Computed values

[r2SCAN] Ni3Fe in R-3m, at 6 GPa: D(E) averaged from about 0.2 eV below to about 0.2 eV above EF = 0.895 states/eV per atom, Fermi-surface average of vF = 3.543 10⁵ m/s, spin polarisation near the Fermi level = -69.56 %, highest spin magnetic moment among all atomic sites = 2.748 μB; vs measured: Ni3Fe (Pm-3m) at ambient pressure: ordered moment 2.97 μB (for Fe, neutron diffraction)
[revTPSS] W2RuAl5 in P4/mmm: D(E) averaged from about 0.2 eV below to about 0.2 eV above EF = 0.559 states/eV per atom
[r2SCAN] NiSi in Pmmn, no. 59, uniaxially strained by -2.25% along [100], zero transverse strain: D(E) averaged from about 0.2 eV below to about 0.2 eV above EF = 0.245 states/eV per atom, Fermi-surface average of vF = 6.161 10⁵ m/s, energy relative to the unstrained structure = 4.079 meV atom⁻¹, uniaxial stress (+ tensile, − compressive) = -4.850 GPa
[LDA (VWN)] face-centered cubic Hf: D(E) averaged from about 0.2 eV below to about 0.2 eV above EF = 1.434 states/eV per atom, Fermi-surface average of vF = 4.851 10⁵ m/s